Within linear response in r2SCAN, LaAuTl2 (I4/mmm) is found to have a λe-ph of 0.81.

The (011) surface of HfPS (Immm) was studied in DFT (r2SCAN), where its work function φ equals 5.24 eV.

Within DFT (r2SCAN), KNb6Se8 (P-6, #174) is found to have a mass per unit volume of 6.52 g/cm^3, a decomposition energy ΔEd (compound minus competing phases) of -3 meV/atom, a crystal binding energy relative to isolated atoms of 5.06 eV/atom and a density of states at the Fermi energy of 0.15 per eV per atom.

Within Boltzmann equation in r2SCAN+rVV10, ordered MgTe0.5Se0.5 (R3m, #160) is found to have a fraction of the phonon thermal conductivity carried by interband tunneling at 300 K (r2SCAN BTE) of 0.51 %, a max/min LTC anisotropy at 300 K (DFT-r2SCAN + BTE) of 1.26, a 300 K lattice thermal conductivity (LTC) in the lowest-κ direction from r2SCAN Boltzmann transport calculations of 10.39 W/(m·K), a r2SCAN Boltzmann-equation mean phonon linewidth relative to frequency at 300 K of 0.84 % and a BTE-calculated mean phonon thermal conductivity κph at 300 K using the r²SCAN functional of 12.20 W/(m·K).

Within r2SCANh, NaCa2OsO6 (P21/c, #14) (remark: the magnetic order is undecided) is found to have a net magnetic moment μ of 0.10 Bohr magnetons per atom.

Rh2In2Sn (P-3m1, #164) was studied in r2SCAN+rVV10, where its mass per unit volume equals 9.74 g/cm^3, its decomposition energy ΔEd (compound minus competing phases) equals 15 meV/atom, its crystal binding energy relative to isolated atoms equals 4.57 eV/atom and its density of states at the Fermi energy equals 0.40 per eV per atom.

Within hybrid DFT (HSE06), MgSb2O6 (P42/mnm, #136) is found to have a κL along the highest-κL direction (BTE, HSE06, 300 K) of 32.16 W/(m·K).

Within Boltzmann equation in r2SCAN, CdAlSbTe (Pmn21, #31) (temperature: 300) is found to have a r2SCAN direction-averaged lattice thermal conductivity κL at 300 K of 5.35 W/(m·K), a 300 K lattice thermal conductivity (LTC) in the lowest-κ direction from r2SCAN Boltzmann transport calculations of 4.28 W/(m·K), a max/min LTC anisotropy at 300 K (DFT-r2SCAN + BTE) of 1.54, a r2SCAN Boltzmann-equation mean phonon linewidth relative to frequency at 300 K of 1.06 % and a fraction of the phonon thermal conductivity carried by interband tunneling at 300 K (r2SCAN BTE) of 0.79 %.

Within DFT (r2SCAN), Mn3Se2S4 (P3m1, #156) is found to have a K0 of 26 GPa.

Within r2SCAN+rVV10, Sr3ZnGa (Cmcm, #63) is found to have a formation energy from the elements of -0.26 eV/atom.

Experiment gives ScS (rocksalt, Fm-3m) an electron–phonon coupling constant of 0.61 (ceramic, by McMillan's formula, specific heat with McMillan formula). Within linear response in r2SCAN, ScS (P63/mmc, #194) is found to have a λe-ph of 0.30.

Within Boltzmann equation in PET-MAD, on a structure that the potential relaxed and DFT didn't, Sc2O2Se (P-3m1, #164) (temperature: 300) is found to have a fractional contribution of the wave-like channel to κph at T = 300 K from the BTE using a machine-learning potential (MLP) of 1.35 %, a 4ph share of the total scattering rate of heat-carrying phonons at 300 K (phonon BTE with an ML potential) of 5.5 %, a phonon MFP at 50% of cumulative κL at 300 K from the Boltzmann transport equation with an MLIP of 24.2 nm, a phonon thermal conductivity along a at 300 K from the BTE with MLIP force constants of 11.70 W/(m·K), a BTE-calculated LTC along the b axis at 300 K using a machine-learning force field (MLFF) of 11.70 W/(m·K) and a κL,c(300 K) from MLIP + phonon BTE of 9.68 W/(m·K).